Crystal	Space group	Case	lab value	Theory	Remark	Result
tetragonal ordered Hf0.5Ti0.5O2	P-4m2	-	-	DFT (PBEsol)	-	volume 10.2 Å³ per atom
VNi3AlGa	Pmm2	on the lattice of TaNi3AlGa	-	DFT-LDA	-	density of states within about 0.2 eV of the Fermi level 1.039 states/eV per atom; largest spin moment on one atom 0.000 μB
tetragonal Ga4RhLaSi2	P4/mmm	-	-	r2SCAN meta-GGA	-	density 6.546 g/cm³; mean distance to the nearest neighbour 2.569 Å; lattice constant a 4.342 Å; lattice constant c 7.763 Å; mean distance from the Ga site to its 9 nearest neighbours 2.797 Å
trigonal ZrPt3TeSe7	P3m1	-	-	rev-vdW-DF2	-	formation energy -0.61 eV per atom
orthorhombic benzene (C6H6)	-	+1.5% biaxial strain in the (010) plane	unstrained C6H6 (Pbca): volume 10.30 Å³/atom (150 K, diffraction)	r²SCAN+rVV10	-	volume 9.4 Å³ per atom
orthorhombic ordered CdS0.75Te0.25	Cmmm	-	-	DFT (PBEsol)	without LO-TO splitting	highest zone-center phonon frequency 233 cm⁻¹
MgZn5S4Se2	P3m1	at 4 GPa	-	r2SCAN meta-GGA	-	mean electron effective mass 0.20 electron masses
orthorhombic BiTl2SbO8	Immm	-	-	DFT (PBEsol)	-	volume 13.8 Å³ per atom
tetragonal ZrCoMnSi2	I-4m2	-	-	MACE-MPA-0 (machine-learned potential)	-	shear modulus (Hill average) 93.49 GPa; Young's modulus (Hill average) 236.0 GPa; elastic constant C11 253.7 GPa; elastic constant C12 101.6 GPa; elastic constant C13 128.4 GPa; elastic constant C33 268.4 GPa
triclinic ordered CuScSeTe0.5S0.5	P1	on the lattice of Cu2Al2Se2TeS	-	r2SCAN meta-GGA	-	mean electron effective mass 1.05 electron masses
rhombohedral GeSb6S10	R-3m	at 1 GPa	-	r²SCAN+rVV10	-	volume 23.2 Å³ per atom
L12 Pt3V	-	-	-	vdW-DF-C09	-	bulk modulus 286 GPa
Ru5Co2	C2/m	spins parallel	-	DFT (PBEsol)	-	density of states within about 0.4 eV of the Fermi level 1.178 states/eV per atom; spin polarisation near the Fermi level -17.18 %; largest spin moment on one atom 1.519 μB
orthorhombic Ir2TiWO8	Cmm2	-0.5% biaxial strain in the (100) plane	-	DFT-LDA	-	calculated band gap 0.38 eV
cubic Na9AsTe3	Pm-3m	-	-	HSE06 hybrid DFT	-	calculated band gap 1.26 eV
tetragonal TaNb8	I4/mmm	on the lattice of V8Ta	-	DFT (PBEsol)	-	calculated band gap 0.00 eV
trigonal ZrSe2O6	P-3m1	+3% biaxial strain in the (0001) plane	-	HSE06+D3	doubtful: it relaxed to a cell whose proportions differ from the given one's by over 8%	mean electron effective mass 0.85 electron masses
monoclinic Zn4BeMgS6	Cm	-2% uniaxial strain along [100]	-	HSE06 hybrid DFT	-	calculated smallest direct gap 3.813 eV; hole mass (harmonic mean over directions) 0.587 m_e; energy relative to the unstrained cell 2.327 meV/atom; uniaxial stress, positive in tension -1.833 GPa
CaMg2Ru	Cmcm	-	-	SevenNet-l3i5 (machine-learned potential)	-	bulk modulus 45 GPa
trigonal InPd6Gd2	P-3m1	+1.5% uniaxial strain along [0001], other dimensions held	-	HSE06 hybrid DFT	-	spin polarisation near the Fermi level 2.21 %; largest spin moment on one atom 7.098 μB; energy relative to the unstrained cell 1.709 meV/atom; uniaxial stress, positive in tension 1.807 GPa
cubic CsPCl6	F-43m	-	-	HSE06 hybrid DFT	-	calculated smallest direct gap 3.262 eV; shear modulus (Hill average) 1.53 GPa; Young's modulus (Hill average) 4.13 GPa; elastic constant C11 5.73 GPa; elastic constant C12 4.03 GPa; elastic constant C44 2.26 GPa
tetragonal PbZn2Y2	P4/mbm	-	-	DFT (PBEsol)	-	volume 22.5 Å³ per atom
cubic Np3Te4	I-43d	-	-	HISS	-	largest spin moment on one atom 3.934 μB
monoclinic SnS2	P21/c	-	-	r2SCAN meta-GGA	-	volume 29.2 Å³ per atom
Pb6CdSnSe8	P2/m	-	-	TPSSh	-	calculated band gap 0.51 eV
hexagonal Sn2AuNi3	P6/mmm	P6/mmm order with 67% unlike pairs	-	DFT (PBEsol)	-	volume 16.4 Å³ per atom
tetragonal Cu2BaO2	I41/amd	+1% uniaxial strain along [001]	-	B3PW91	-	calculated smallest direct gap 3.150 eV
tetragonal Co8Ru4W2NbTi	I4mm	-	-	DFT (PBEsol)	-	volume 12.2 Å³ per atom
monoclinic BaAs2O6	C2/c	-	-	rSCAN	-	calculated smallest direct gap 3.671 eV
trigonal MnLiTl2H6	P-3m1	at 2 GPa	-	DFT-LDA	-	volume 10.1 Å³ per atom
orthorhombic Ag4TiMg	Cmmm	+1.5% uniaxial strain along [100]	-	EAM (force field)	-	volume 18.4 Å³ per atom
rhombohedral Ti2YLiO6	R3	-	-	SevenNet-l3i5 (machine-learned potential)	-	lowest optical phonon at the zone centre (negative if imaginary) 168.6 cm⁻¹